DFT results

r2SCAN meta-GGA run on VMnIr2 in Pmm2, orthorhombic finished: density of states at the Fermi energy including spin-orbit interaction = 0.66 per eV per atom, cohesive energy per atom with spin-orbit coupling (SOC) = 5.63 eV atom⁻¹
r2SCAN meta-GGA run on Nb3Rh3Pd2 in Pmmm, orthorhombic finished: Drude plasma frequency = 4.43 eV, RMS Fermi velocity = 3.92 ×10⁵ m/s, λ × ρ0 = 11.3 ×10⁻¹⁶ Ω m², plasma frequency along the direction where it is lowest = 3.47 eV, plasma frequency along the direction where it is highest = 4.93 eV, ρλ product along the best axis = 8.95 ×10⁻¹⁶ Ω m²
r2SCAN meta-GGA run on Mg3GaN in Pm-3m finished: position of the reflectivity dip = 420 nm, reflectivity at the dip = 27 %
r2SCAN meta-GGA run on CaAuAl in P4/nmm, tetragonal finished: B0 = 66 GPa
r2SCAN meta-GGA run on Y3Au in Cmcm, orthorhombic finished: E_form = -0.49 eV atom⁻¹
r2SCAN meta-GGA run on CoCu7 in Fm-3m, cubic finished: ratio of absorption cross-section to particle volume for a small sphere suspended in water at wavelengths of 400 to 700 nm = 23 μm²/μm³, ratio of absorption cross-section to particle volume for a small sphere suspended in water at wavelengths of 700 to 1350 nm = 2.6 μm²/μm³
r²SCAN+rVV10 run on Na2MgI2Br2 in Cmmm finished: E_form = -1.55 eV atom⁻¹
r2SCAN meta-GGA run on NaBa3Si23 in Pm-3n, cubic finished: volume per atom = 20.1 Å3/atom [experiment: volume = 20.09 Å³/atom (diffraction)]
r2SCAN meta-GGA run on Ti2Si in P-62m, hexagonal finished: E_form = -0.71 eV atom⁻¹
r²SCAN shifted to the HSE06 gap run on KSrAsO4 in P2_12_12_1, orthorhombic finished: refractive index n (λ → ∞) = 1.68, ion-clamped dielectric constant = 2.83, index of refraction at 589 nm = 1.70, optical anisotropy Δn in the long-wavelength limit = 0.004, Δn at 589 nm = 0.004, Abbe no. = 58
r2SCAN meta-GGA run on LaIr2Al3 in Cmcm, orthorhombic finished: DOS at EF = 0.41 per eV per atom
r²SCAN+rVV10 run on Ba2HfSe4 in P21/m finished: modulus of elasticity in shear = 10.6 GPa, Young modulus = 28.5 GPa, Poisson's ratio σ = 0.34, mass density = 5.54 g/cm3, bulk modulus B = 28.9 GPa, elastic anisotropy index Aᵁ = 6.5
r2SCAN meta-GGA run on ZrTiFe2Ir2Al2 in P-4m2 finished: cohesive energy per atom with spin-orbit coupling (SOC) = 5.62 eV atom⁻¹
r2SCAN meta-GGA run on Sr2Cu4Sn3Ge in P-4m2 finished: ρ × λ (worst axis) = 22.5 ×10⁻¹⁶ Ω m²
r²SCAN+rVV10 run on Sr2Ag2BiAs in P-6m2, hexagonal finished: absolute value of the nuclear quadrupole coupling constant of bismuth = 178 MHz, maximum bismuth nuclear quadrupole resonance (NQR) frequency = 29.6 MHz, electric field gradient Vzz at As = -13.5 ×10²¹ V/m², EFG asymmetry parameter η at the As site = 0.00, absolute value of the nuclear quadrupole coupling constant of arsenic = 101 MHz, maximum arsenic nuclear quadrupole resonance (NQR) frequency = 50.6 MHz
HSE06 hybrid DFT run on LiAuC2 in P-6m2, hexagonal finished: theoretical band gap Eg = 2.12 eV
r2SCAN meta-GGA run on TaW14Mo in Cmmm, orthorhombic finished: E_form = -0.03 eV atom⁻¹
r2SCAN meta-GGA run on CaZnOS in Pnma finished: E_form = -2.08 eV atom⁻¹
r2SCAN meta-GGA run on ZnAl10O16 in R3m, rhombohedral finished: mean atoms-in-molecules (AIM) basin volume for Zn = 9.8 Å³, mean atoms-in-molecules (AIM) basin volume for Al = 3.3 Å³, mean atoms-in-molecules (AIM) basin volume for O = 13.0 Å³
r2SCAN meta-GGA run on Y2Ag in Cmcm, orthorhombic finished: ρ × λ (worst axis) = 31.5 ×10⁻¹⁶ Ω m²
r²SCAN+rVV10 run on KGdMnS3 in Cmcm, orthorhombic, 155Gd Mössbauer spectrum finished: δ(Gd) relative to the SmPd3 source = 0.51 mm/s, Gd quadrupole interaction eQV_zz = 4.38 mm/s, electric field gradient Vzz at Gd = 9.95 ×10²¹ V/m², EFG asymmetry parameter η at the Gd site = 0.44
r²SCAN+rVV10 run on CuSe4S2Br2 in P-1 finished: electron occupation of the 3d subshell per copper atom = 9.5, centroid of the occupied Cu 3d PDOS (E_VBM = 0) = -2.54 eV, electron occupation of the 4p subshell per selenium atom = 4.0, electron occupation of the 3p subshell per sulfur atom = 4.2, electron occupation of the 4p subshell per bromine atom = 5.5, centroid of the occupied Br 4p PDOS (E_VBM = 0) = -2.23 eV
r2SCAN meta-GGA run on cubic Laves phase CeOs2 finished: CIELAB lightness L* = 81, redness (a*) = -1, b* = -2, metric chroma C*ab = 2
r2SCAN meta-GGA run on MgNi2Zn2 in P4/mbm, tetragonal finished: electric field gradient Vzz at Mg = 1.48 ×10²¹ V/m², EFG asymmetry parameter η at the Mg site = 0.00, absolute value of the nuclear quadrupole coupling constant of magnesium = 7.10 MHz, maximum magnesium nuclear quadrupole resonance (NQR) frequency = 2.13 MHz, electric field gradient Vzz at Ni = -1.39 ×10²¹ V/m², EFG asymmetry parameter η at the Ni site = 0.23